Calculated properties

* MnCN₂ (space group No. 194): HSE06 hybrid DFT magnetic moment 0.00 μB/atom
* potassium platinum iodide (K₂PtI₆) (space group No. 148): r2SCAN+rVV10 magnetic moment 0.00 μB/atom
* Ta2TcFe (space group Fm-3m): DFT (PBE) volume 15.3 Å³/atom
* half-Heusler TiPtSn (space group F-43m), no spin: r2SCAN meta-GGA formation energy -0.94 eV/atom
* CrTh2VS6 (space group P21/m): r2SCAN meta-GGA largest atomic moment 3.28 μB, magnetisation 0.00 T, lead of parallel spins over the best other order -31.2 meV per magnetic atom
* CrAsTe (space group No. 29): DFT (PBE) calculated least direct gap 0.96 eV
* YNiB4 (space group I4/mmm): the RPA on formation and cohesion (on PBEsol's orbitals) formation energy by the RPA -0.59 eV per atom
* strontium silver antimonide (Sr₂AgSb) (space group No. 225): HSE06 hybrid DFT calculated band gap 0.28 eV
* La-Ni-Zn-Al compound La₂Ni₁₂Zn₂Al₃ (space group No. 155): r2SCAN meta-GGA volume 13.5 Å³/atom
* CsCo2Cl5 (space group Cmmm): r2SCAN+U+rVV10 volume 22.9 Å³/atom
* Ba₄XeF₁₄ (space group No. 87): HSE06 hybrid DFT magnetic moment 0.00 μB/atom
* BC4 (space group R-3m): DFT (PBE) formation energy 0.28 eV/atom
* GeO₂ (space group No. 217): r2SCAN meta-GGA volume 20.0 Å³/atom [measured: GeO2 (P42/mnm): volume = 9.21 Å³/atom (diffraction)]
* Zr-Ni compound ZrNi₅ (space group No. 191): r2SCAN meta-GGA magnetic moment 0.26 μB/atom
* Mg(HSO₄)₂ (space group No. 14): HSE06+D3 formation energy -1.63 eV/atom
* Ti-Ta-Ru compound TiTaRu₂ (space group No. 225): DFT (PBE) formation energy -0.54 eV/atom
* strontium osmium niobium oxide (SrOsNbO₆) (space group No. 149): r2SCAN meta-GGA formation energy -2.35 eV/atom
* NbVOBr₅ (space group No. 1): r2SCAN+rVV10 magnetic moment 0.38 μB/atom
* rhodium arsenide (Rh₂As₃) (space group No. 60): DFT (PBE) density 8.05 g/cm³, energy above competing phases 173 meV/atom, cohesive energy 4.39 eV/atom, states at Fermi level 0.63 per eV per atom
* thallium strontium bromide (TlSrBr₃) (space group No. 62): r2SCAN meta-GGA volume 34.2 Å³/atom
* CaGd₂CBr₃ (space group No. 98): r2SCAN+rVV10 largest atomic moment 7.03 μB, magnetisation 0.00 T, size of the spin polarisation at Fermi level 0.0 %, lead of parallel spins over the best other order -11 meV per magnetic atom
* Na₃SbS₃ (space group No. 160): r2SCAN meta-GGA formation energy -1.01 eV/atom
* PbBiSbTe₄ (space group No. 166): HSE06 with spin-orbit coupling excess of the least direct gap over the band gap by HSE06 with spin-orbit coupling 0.00 eV, narrowing of HSE06's band gap by spin-orbit coupling 0.77 eV
* lanthanum ruthenium vanadium oxide (La₂RuVO₆) (space group No. 14): r2SCAN+U (remark: the magnetic order is undecided) largest atomic moment 1.41 μB, magnetisation 0.00 T, lead of parallel spins over the best other order -68 meV per magnetic atom
* gadolinium aluminum carbide (GdAl₂C) (space group No. 166): r2SCAN meta-GGA shear modulus 49 GPa, Young's modulus 124 GPa
* LaWC (space group P4/nmm): DFT (PBE) volume 20.4 Å³/atom
* mercury titanium tantalum fluoride (HgTi₄TaF₄) (space group No. 8): r2SCAN+rVV10 density 7.23 g/cm³, cohesive energy 5.18 eV/atom, states at Fermi level 0.345 per eV per atom
* Pt-Mn-Al compound Pt₂MnAl (space group No. 225): r2SCAN meta-GGA (remark: the magnetic order is undecided) largest atomic moment 4.03 μB, magnetisation 0.00 T, size of the spin polarisation at Fermi level 0.0 %, lead of parallel spins over the best other order -3 meV per magnetic atom
* TlPb₂SbTe₄ (space group No. 166): r2SCAN meta-GGA volume 35.0 Å³/atom
* NaSbS₂ (space group No. 7): rev-vdW-DF2 density 3.57 g/cm³, energy above competing phases 23 meV/atom [measured: NaSbS2 (β, NaCl type, high-temperature modification, Fm-3m): density = 3.6 g/cm³ (X-ray density)]
* Cs₂Tl₄SbF₉ (space group No. 8): r2SCAN+rVV10 formation energy -2.35 eV/atom
* NbFeB (space group P-62m): r2SCAN, by a search for non-collinear orders net moment with spins free to turn 0.00 μB per formula unit